Computed values

formula & symmetry & case & experiment & theory & result \\
\hline
Mg4Ga2N & I41/amd & - & - & PET-MAD-S 1.6 (machine-learned potential) & lowest zone-centre optic mode frequency (negative when imaginary) 82.44 cm^-1 \\
CsRb$_3$S$_2$ & P$\bar{4}$m2, no. 115 & - & - & DFT (PBEsol) & volume 39.1 Å^3/atom \\
Ga$_4$Mn & Im$\bar{3}$m, no. 229 & - & ordered moment 0.8 μB (for Mn, at 1.5 K, by neutron powder diffraction, on a polycrystal) & DFT (PBEsol) & D(E) averaged from about 0.4 eV below to about 0.4 eV above E$_F$ 0.415 states/eV per atom; maximum local spin moment 1.027 Bohr magnetons \\
MgO$_4$Sr & C2, no. 5 & (100) in-plane biaxial strain of +0.5% & - & r2SCAN meta-GGA & m$_e$* 1.47 m0 \\
Al4GaN4As & I-4m2 & +3% uniaxial strain along [001] & - & HSE06 hybrid DFT & D(E) averaged from about 0.2 eV below to about 0.2 eV above E$_F$ 0.086 states/eV per atom \\
Rb4Al5In & Imm2 & +2% biaxial strain in the (001) plane & - & MACE-MPA-0 (machine-learned potential) & energy relative to the unstrained structure 3.069 meV per atom; average of the two in-plane principal stresses (tension taken as positive) 0.705 GPa \\
C$_2$H$_6$Se$_6$ & P2$_1$/c, no. 14 & -0.5% uniaxial strain parallel to [010] & - & HSE06+D3 & calculated minimum direct band gap 1.414 eV; energy relative to the unstrained structure 0.033 meV per atom; stress along the uniaxial loading direction (positive for tension) -0.015 GPa \\
GaO$_4$Ta & C2/m, no. 12 & - & - & HSE06 hybrid DFT & calculated minimum direct band gap 6.053 eV \\
cubic perovskite InLaO$_3$ & - & - & - & PBEsol+D3 & median of the energy distribution of optical transitions 6.467 eV \\
AlSb & Cmcm, no. 63 & - & AlSb (F-43m): shear modulus 32.5 GPa (isotropic average), Young's modulus 83 GPa (polycrystal, 298 K), Poisson's ratio 0.268 (isotropic average of measured elastic constants) & DFT (PBEsol) & D(E) averaged from about 0.2 eV below to about 0.2 eV above E$_F$ 0.342 states/eV per atom; Fermi-surface average of v$_F$ 8.598 10⁵ m/s; Hill shear modulus 30.09 GPa; aggregate Young's modulus Y (VRH) 76.83 GPa; relative total energy (Pa$\bar{3}$ phase taken as zero) 33.35 meV per atom; Hill-averaged Poisson ratio 0.277 \\
delafossite AgAlO$_2$ & R$\bar{3}$m, no. 166 & +1.5% uniaxial strain parallel to [11$\bar{2}$0] & unstrained AgAlO2 (P63/mmc): volume 11.09 Å³/atom (diffraction) & SCAN & volume 11.0 Å^3/atom \\
CdHg$_3$S$_2$Te$_2$ & R3m, no. 160 & -2% uniaxial strain parallel to [1$\bar{1}$00] & - & MS-PBEl & energy relative to the unstrained structure 1.464 meV per atom; stress along the uniaxial loading direction (positive for tension) -0.759 GPa \\
C$_4$N$_5$S$_3$ & P$\bar{1}$, no. 2 & (100) in-plane biaxial strain of +2% & C4N5S3 (P-1): a = 4.446, b = 8.407, c = 9.671 Å (single crystal, 293 K, single-crystal X-ray diffraction, on the paper's own axes) & r²SCAN+D3(BJ) & a 4.082 Å; lattice parameter b 8.572 Å; c 10.11 Å; crystallographic density D$_x$ 2.144 g/cc; ⟨d$_{NN}$⟩ 1.428 Å; shortest S–X distance (X in the first shell) 1.619 Å \\
Cu$_2$Ir$_4$TiZr & P4/mmm, no. 123 & (100) in-plane biaxial strain of +1% & - & r2SCAN meta-GGA & c 14.80 Å; crystallographic density D$_x$ 14.77 g/cc; ⟨d$_{NN}$⟩ 2.679 Å; shortest Zr–X distance (X in the first shell) 2.742 Å; d$_{max}$ from Zr to its first coordination shell 2.805 Å; lattice strain Δd/d$_0$ of the (100) planes -1.076 % \\
AgAs$_2$Na$_5$ & R$\bar{3}$m, no. 166 & - & - & DFT (PBEsol) & m$_e$* 0.12 m0 \\
AgIrNi$_6$ & P4/mmm, no. 123 & - & - & SevenNet-0 (machine-learned potential) & volume 12.1 Å^3/atom \\